Calculated properties

formula  space group  case  method  remark  result  measured
mercuric sulfide  P6_3mc  -  DFT-PBE  -  atomic volume 27 Å^3/atom  HgS (F-43m): volume 25.05 Å³/atom (diffraction)
barium rhodium silver arsenide BaRhAgAs2  I-4m2  (001) biaxial strain, ε = +1.5%  SCAN  -  average DOS within approximately ±0.2 eV of the Fermi level 0.590 states/eV per atom  -
zirconium(IV) sulfide  -  two-dimensional crystal, uniaxially strained by -0.75% along a shortest lattice vector  DFT (LDA)  -  ionization potential 6.4 eV  -
ordered Mg0.25Zn0.75Se0.25Te0.75  P3m1  P = 3 GPa  r2SCAN+SOC  -  conduction-band effective mass 0.15 m_e  -
ZrN  P63/mmc  -  WC  -  average DOS within approximately ±0.2 eV of the Fermi level 0.266 states/eV per atom  -
nickel thiophosphate  C2/m  (001) biaxial strain, ε = +0.75%  rVV10  -  highest spin moment of any atom 1.186 μB; energy difference ΔE with respect to the unstrained lattice 1.121 meV/atom; avg. in-plane stress (+ = tension) 1.257 GPa  unstrained NiPS3 (monoclinic layered honeycomb, C2/m): ordered moment 1.05 μB (for Ni, quoted from earlier experiment)
Ti2HF  P-4m2  -  MACE-MPA-0 (machine-learned potential)  doubtful: it relaxed to a cell whose proportions differ from the given one's by over 8%  lowest Γ-point phonon frequency excluding acoustic modes (imaginary reported as negative) 179.0 cm^-1  -
strontium chromium bismuth oxide Sr5Cr2BiO10  I4/mmm  -  PBE+U  -  ΔE_f -2.7 eV atom⁻¹  -
ordered Sc0.75Al0.25N  Pm  (010) biaxial strain, ε = -1%  SCAN  -  calculated lowest direct band-gap energy E_dir 1.985 eV  -
gold phosphide Au2P3  C2/m  uniaxial [010] strain of +1.6%, laterally clamped  DFT-PBEsol  -  energy difference ΔE with respect to the unstrained lattice 2.510 meV/atom; uniaxial tensile stress (negative in compression) 2.733 GPa  -
tetratantalum hafnium pentacarbide  C2/m  strained +3% in shear between [010] and [001]  PET-OMAD-S (machine-learned potential)  -  energy difference ΔE with respect to the unstrained lattice 6.675 meV/atom; shearing stress (τ) 6.420 GPa  -
indium aluminum sulfide InAlS3  Cm  uniaxial strain ∥ [010]: -2%  CHGNet 0.3.0+D3(BJ) (machine-learned potential)  -  atomic volume 20 Å^3/atom  -
ordered GaTe0.5Se0.5  -  two-dimensional crystal, uniaxially strained by +4.5% along a shortest lattice vector, transverse dimensions unchanged  DFT-HSE06  doubtful  ionization potential 6.2 eV  -
ordered NbS1.5Se0.5  P3m1  -  DFT (LDA)  doubtful: it includes the strain energy of another functional's geometry  ΔE_f -1.1 eV atom⁻¹  -
MgCdZn2O4  P3m1  -1% biaxial strain in the (0001) plane  PET-OMAD-S (machine-learned potential)  -  atomic volume 13 Å^3/atom  -
ordered Sr0.5Ca0.5TiO3  I-42m  strained +1.5% in shear between [100] and [001]  B3LYP  -  calculated band gap 4.1 eV  -